First-principles data

DFT-PBE run on SrAu2 (space group P6/mmm, hexagonal), -1.5% biaxial strain in the (0001) plane (remark: without LO-TO splitting) finished: highest zone-center phonon = 127 cm-1
BLYP run on Cu2GaN2I (space group I-4m2, tetragonal) (remark: without LO-TO splitting) finished: highest zone-center phonon = 381 cm-1
PET-OMAD-S (machine-learned potential) run on ordered W0.25Mo0.75N (space group P-3m1, trigonal) (remark: without LO-TO splitting) finished: highest zone-center phonon = 619 cm-1
DFT-PBEsol run on matlockite-type SrFCl (space group P4/nmm) (remark: without LO-TO splitting) finished: highest zone-center phonon = 311 cm-1
DFT-PBE run on moissanite-6H (silicon carbide) (remark: without LO-TO splitting) finished: highest zone-center phonon = 921 cm-1 [lab value: SiC (3C (zinc blende), F-43m): highest zone-centre phonon = 797.5 cm⁻¹ (292 K, FTIR reflectance)]
DFT-PBEsol run on zinc oxide (ZnO) (space group P4_2/mnm, tetragonal) (remark: without LO-TO splitting) finished: highest zone-center phonon = 572 cm-1 [lab value: ZnO (P63mc): highest zone-centre phonon = 551.7 cm⁻¹ (single crystal, 10 K, inelastic neutron scattering)]
GFN1-xTB (tight binding) run on AgCuCl2 (space group P3m1, trigonal), -2.4% biaxial strain in the (0001) plane (remark: without LO-TO splitting) finished: highest zone-center phonon = 270 cm-1
DFT-PBE run on tantalum pentoxide (Ta2O5) (space group Cmmm, orthorhombic), at 5 GPa (remark: without LO-TO splitting) finished: highest zone-center phonon = 875 cm-1
PET-OMat-S (machine-learned potential) run on PbFe2SnO6 (space group P4/mmm, tetragonal) (remark: without LO-TO splitting) finished: highest zone-center phonon = 551 cm-1
PET-OMAD-S (machine-learned potential) run on YScAlN3 (space group P3m1, trigonal), +2.4% uniaxial strain along [1-100] (remark: without LO-TO splitting) finished: highest zone-center phonon = 671 cm-1
DFT-PBEsol run on ordered Ge0.25Si0.75C (space group P3m1, trigonal) (remark: without LO-TO splitting) finished: highest zone-center phonon = 894 cm-1
GFN1-xTB (tight binding) run on In6GaAlN8 (space group Pm, monoclinic) (remark: without LO-TO splitting) finished: highest zone-center phonon = 493 cm-1
PBE+D3(BJ) run on LiH2N (space group P4_2/ncm, tetragonal) (remark: without LO-TO splitting) finished: highest zone-center phonon = 3317 cm-1 [lab value: LiH2N (tetragonal lithium amide, I-4): highest zone-centre phonon = 3324 cm⁻¹ (powder, Raman microscopy)]
DFT-r2SCAN run on LiCoSc2 (space group Fm-3m, cubic) (remark: doubtful: differences from other cells or methods may come from unequal k-meshes, smearings or other settings; without LO-TO splitting) finished: highest zone-center phonon = 421 cm-1
MACE-MPA-0 (machine-learned potential) run on Pb3HfZrRuO9 (space group P3m1, trigonal) (remark: without LO-TO splitting) finished: highest zone-center phonon = 735 cm-1
CHGNet 0.3.0 (machine-learned potential) run on ordered AlAs0.5Sb0.5 (space group R3m, rhombohedral), +2% biaxial strain in the (11-20) plane, other dimensions held (remark: without LO-TO splitting) finished: highest zone-center phonon = 243 cm-1
SevenNet-l3i5 (machine-learned potential) run on Ag2YInSe4 (space group I-4, tetragonal) (remark: without LO-TO splitting) finished: highest zone-center phonon = 209 cm-1
DFT-PBE run on B2 MgAg (space group Pm-3m), +1.5% uniaxial strain along [110] (remark: without LO-TO splitting) finished: highest zone-center phonon = 198 cm-1
DFT-r2SCAN run on Os (space group P63/mmc), +3% biaxial strain in the (11-20) plane (remark: without LO-TO splitting) finished: highest zone-center phonon = 173 cm-1
DFT-PBE run on ScInGaN3 (space group P3m1), +1.5% uniaxial strain along [1-100] (remark: without LO-TO splitting) finished: highest zone-center phonon = 640 cm-1
MACE-MPA-0 (machine-learned potential) run on alpha-nickel(II) sulfide (space group P6_3/mmc, hexagonal), -1% biaxial strain in the (0001) plane (remark: without LO-TO splitting) finished: highest zone-center phonon = 267 cm-1 [lab value: unstrained NiS (R3m): highest zone-centre phonon = 370 cm⁻¹ (Raman)]
DFT-PBEsol run on InAlN2 (space group I-42d), +2.4% biaxial strain in the (001) plane (remark: without LO-TO splitting) finished: highest zone-center phonon = 676 cm-1
SevenNet-0 (machine-learned potential) run on Sr2BiTaO6 (space group P4/mmm, tetragonal) (remark: without LO-TO splitting) finished: highest zone-center phonon = 730 cm-1
SevenNet-l3i5 (machine-learned potential) run on Ba2ZrRuO6 (space group P4/mmm) (remark: without LO-TO splitting) finished: highest zone-center phonon = 678 cm-1
Tersoff (force field) run on 2H-Si0.5Ge0.5, -1.2% biaxial strain in the (11-20) plane (remark: without LO-TO splitting) finished: highest zone-center phonon = 460 cm-1 [lab value: Si0.5Ge0.5 (diamond-type random alloy, Fd-3m): highest zone-centre phonon = 490 cm⁻¹ (film, 300 K, Raman scattering)]
PBE+D3(BJ) run on ZrTe2 (space group P-3m1), +2.25% biaxial strain in the (0001) plane, other dimensions held (remark: without LO-TO splitting) finished: highest zone-center phonon = 215 cm-1
DFT-PBEsol run on Cs2TiCl3Br3 (space group R3m, rhombohedral), at 3 GPa (remark: without LO-TO splitting) finished: highest zone-center phonon = 327 cm-1
GFN1-xTB (tight binding) run on ordered GaP0.5As0.5 (space group R3m, rhombohedral) (remark: without LO-TO splitting) finished: highest zone-center phonon = 328 cm-1
SevenNet-l3i5 (machine-learned potential) run on InBCO, free-standing 2D crystal (remark: without LO-TO splitting) finished: highest zone-center phonon = 782 cm-1
DFT-PBE run on Ga4PN3 (space group P-43m, cubic), at 10 GPa (remark: without LO-TO splitting) finished: highest zone-center phonon = 583 cm-1
DFT-r2SCAN run on Cs2AgAlCl6 (space group Fm-3m, cubic) (remark: without LO-TO splitting) finished: highest zone-center phonon = 308 cm-1
DFT-r2SCAN run on ScAlBN3 (space group P3m1, trigonal) (remark: without LO-TO splitting) finished: highest zone-center phonon = 1055 cm-1